{"formula": "Zn2AsI", "sg": "I-42d", "xc": "r²SCAN with spin-orbit coupling", "valley splitting of the valence edge in r2SCAN [meV]": 0.000}
{"formula": "monoclinic Rb2Pb2S3 (rubidium lead sulfide)", "sg": "C2/c", "xc": "a learned potential, which relaxed it where DFT didn't", "volume, as a learned potential alone relaxes it [Å³ per atom]": 31.27, "formation energy, as a learned potential alone relaxes it [eV per atom]": -0.860, "energy above rivals, as a learned potential alone relaxes it [meV per atom]": -18}
{"formula": "L12 Co3Nb", "sg": "Pm-3m", "xc": "DFT-r2SCAN", "density [g/cm³]": 9.43, "energy above competing phases [meV/atom]": 61, "cohesive energy [eV/atom]": 5.16, "states at Fermi level [per eV per atom]": 0.67}
{"formula": "BaAl2Sb2O7", "sg": "R32", "xc": "r²SCANh", "calculated least direct gap [eV]": 4.72, "density [g/cm³]": 4.42, "energy above competing phases [meV/atom]": 4}
{"formula": "trigonal Al3BC2", "sg": "P-3m1", "xc": "DFT-HSE06", "net magnetic moment [μB per atom]": 0.00}
{"formula": "K2Co(SeO4)2·2H2O", "sg": "P-1", "xc": "r²SCAN+U", "volume [Å³ per atom]": 12.5, "experimental value": "volume = 12.52 Å³/atom (diffraction)"}
{"formula": "rhombohedral LiTlC2O6", "sg": "R-3", "xc": "DFT-HSE06", "calculated band gap [eV]": 3.44}
{"formula": "tetragonal Rb2MgZnBr6 (rubidium magnesium zinc bromide)", "sg": "P4/m", "xc": "DFT-HSE06", "calculated least direct gap [eV]": 3.22}
{"formula": "cubic Th2BiTe (thorium bismuth telluride)", "sg": "Fm-3m", "xc": "DFT-r2SCAN", "net magnetic moment [μB per atom]": 0.00}
{"formula": "orthorhombic LiSbS2", "sg": "Pna21", "xc": "DFT-HSE06", "calculated band gap [eV]": 0.98}
{"formula": "orthorhombic ReF4 (rhenium fluoride)", "sg": "Cmce", "xc": "DFT-r2SCAN", "volume [Å³ per atom]": 13.0}
{"formula": "monoclinic Cr2VSe4 (chromium vanadium selenide)", "sg": "C2/m", "xc": "DFT-r2SCAN", "formation energy [eV per atom]": -0.92}